DFT results

formula & symmetry & case & functional & remark & result & measured \\
\hline
ordered GaI0.5Br0.5 & C2/m & - & PET-MAD-S 1.6+D3(BJ) (machine-learned potential) & without LO-TO splitting & maximum zone-center phonon frequency (no LO-TO splitting) 342 cm⁻¹ & - \\
Mn3P & I-4 & - & PBEsol+DMFT & - & calculated band gap Eg 0.00 eV & band gap 0 eV (a metal, no gap) \\
Ga4NP2Sb & Pmm2 & - & PET-MAD-S 1.6 (machine-learned potential) & - & Debye temperature ΘD from the average sound velocity 351.5 K & - \\
PtIn2GeO6 & R3 & - & HSE & - & formation enthalpy -1.09 eV atom⁻¹ & - \\
Sr4In3AuN4 & I4mm & -1.5% biaxial strain in the (001) plane & MACE-MPA-0 (machine-learned potential) & - & volume per atom 20.2 Å3/atom & - \\
Ga2Al2Te5Se & P1 & - & GGA-PBEsol & - & volume per atom 29.7 Å3/atom & - \\
FeVO4 & C2/m & - & GGA-PBEsol & not the ground state; doubtful & volume per atom 11.1 Å3/atom & FeVO4 (Cmcm): volume 11.86 Å³/atom (diffraction) \\
InGa3P3Sb & P3m1 & - & LDA & - & volume per atom 23.1 Å3/atom & - \\